Calculated properties

[PBE+D3(BJ)] trigonal VReS3Te (P3m1): atomic volume = 18.8 A^3/atom
[LDA] monoclinic ordered W0.5Mo0.5Si2 (C2/m), +1.5% [001]/[010] shear strain: mean nearest-neighbor separation = 2.572 Å, shortest bond length from Mo to its first coordination sphere = 2.574 Å, maximum distance from Mo to its first-shell neighbors = 2.605 Å
[PBEsol] rhombohedral SnSi13 (R3), in the GeSi13 lattice: Hill shear modulus = 57.96 GPa, Young's modulus (Voigt–Reuss–Hill average) = 145.9 GPa, C11 = 185.5 GPa, C12 = 62.73 GPa, C13 = 54.13 GPa
[PBEsol] orthorhombic HfNb2TiSi8 (Amm2): atomic volume = 14.8 A^3/atom
[rev-vdW-DF2] orthorhombic NbCuCoAg (Pmmm) (remark: doubtful: it includes the strain energy of another functional's geometry): formation energy = 0.23 eV atom⁻¹
[PBEsol] cubic ZrCu2Cd (Fm-3m): atomic volume = 15.8 A^3/atom
[r2SCAN] monoclinic PtCuAl5 (Cm): DOS near EF (about ±0.2 eV) = 0.306 states/eV per atom
[GFN1-xTB (tight binding)] wurtzite GaP (P63mc): atomic volume = 22.5 A^3/atom; vs lab value: GaP (F-43m): volume = 20.24 Å³/atom (diffraction)
[PET-OMat-S+D3(BJ) (machine-learned potential)] beta-HgS (F-43m), on the lattice of CdS: polycrystalline longitudinal elastic wave velocity vl = 3.241 km/s, vt (polycrystal) = 1.404 km/s, θD from elastic constants = 161.1 K; vs lab value: unstrained HgS (cinnabar, P3121): longitudinal speed of sound = 2.4 km/s, transverse speed of sound = 1.27 km/s; unstrained HgS (phase not stated): Debye temperature = 152 K (calorimetric, extrapolated to 0 K)
[PBEsol] cubic MgMnBi (F-43m): atomic volume = 22.7 A^3/atom
[GFN1-xTB (tight binding)] PbSi4Ge5 (I-4m2): lowest optical-branch frequency at the BZ center (negative for an imaginary mode) = 34.09 1/cm
[PBE] C54-TiSi2, uniaxial strain ∥ [001]: -1%: maximum distance from Si to its first-shell neighbors = 2.802 Å, average strain perpendicular to the loading direction = 0.149 %
[r2SCAN] tetragonal GaPO4 (I-4): Hill shear modulus = 19.92 GPa, Young's modulus (Voigt–Reuss–Hill average) = 47.65 GPa, C11 = 59.50 GPa, C12 = -9.95 GPa, C13 = 22.73 GPa
[PBE] ZrPd4AuZn2 (R-3m), at 10 GPa: DOS near EF (about ±0.2 eV) = 0.547 states/eV per atom
[LDA] cubic Ba4Zr3TaO12 (Im-3m): atomic volume = 14.1 A^3/atom
[PBEsol] orthorhombic ordered Sn0.25Ge0.75O2 (Immm): conduction-band effective mass = 0.21 m_0